DFT results

| Compound | Space group | System | Functional | Remark | Result | expt. |
|---|---|---|---|---|---|---|
| BaBiCs | P4/nmm, tetragonal | at 3 GPa | HSE06 | - | volume 46.5 Å3/atom | - |
| chalcopyrite As2GeZn | - | - | LDA | - | volume 21.7 Å3/atom | volume 22.40 Å³/atom (diffraction) |
| Al6O12SSr4 | I-43m, cubic | - | PBEsol+D3(BJ) | - | computed minimum direct band gap 3.388 eV | - |
| Sn2HfS6 | - | sheet | r2SCAN | - | lowest ω_opt(Γ) (< 0 if imaginary) 35.13 1/cm | - |
| Sc2InS | R-3m | - | r2SCAN+D3(BJ)-ATM | - | volume 20.6 Å3/atom | - |
| Ba3Bi2Li2NaSb | Ima2, orthorhombic | - | SevenNet-l3i5 (machine-learned potential) | - | enthalpy of formation -0.83 eV per atom | - |
| monoclinic NbTe2 | C2/m | +4.5% biaxial strain in the (010) plane | r2SCAN | - | D(E) averaged from about 0.2 eV below to about 0.2 eV above EF 0.437 states/eV per atom; total energy per atom referenced to zero strain 20.68 meV atom⁻¹; mean in-plane normal stress in the tension-positive convention 2.503 GPa | - |
| Ga2Ni3Sc | P63/mmc, hexagonal | -3% uniaxial strain along [0001] | HSE06 | - | computed bandgap 0.00 eV | - |
| C5H4N2O3S2 | P-1, triclinic | at 0.5 GPa | PET-MAD-S 1.6+D3(BJ) (machine-learned potential) | doubtful: it relaxed to a cell whose proportions differ from the given one's by over 8% | volume 10.6 Å3/atom | C5H4N2O3S2 (P-1) at ambient pressure: volume 11.38 Å³/atom (293 K, diffraction) |
| CaNS3 | R-3, rhombohedral | - | r2SCAN+rVV10 | - | D(E) averaged from about 0.2 eV below to about 0.2 eV above EF 0.162 states/eV per atom | - |
| SiSrZn | Pnma, orthorhombic | - | MACE-MPA-0 (machine-learned potential) | - | volume 22.4 Å3/atom | - |
| HgP4Sc4Te | R3m, rhombohedral | - | PBEsol | - | computed bandgap 0.00 eV | - |
| LaO6Sn2Ta | Fm-3m, cubic | - | PBEsol | - | hole effective mass (harmonic mean over directions) 0.438 m_e; median optical transition energy 4.305 eV | - |
| ClH | Pnma, orthorhombic | at 6 GPa | r2SCAN+D3(BJ) | - | volume 13.3 Å3/atom | ClH (Cmc21) at ambient pressure: volume 19.77 Å³/atom (diffraction) |
| Cd2Hg2S3Se | Pm, monoclinic | - | LDA | - | computed minimum direct band gap 0.159 eV | - |
| Kr | Fm-3m, cubic | +2% biaxial strain in the (111) plane | LDA | - | average electron effective mass 0.52 m_e | unstrained Kr (solid, Fm-3m): electron mass 0.5 m_e (from Wannier series of methyl iodide impurity, impurity absorption spectra) |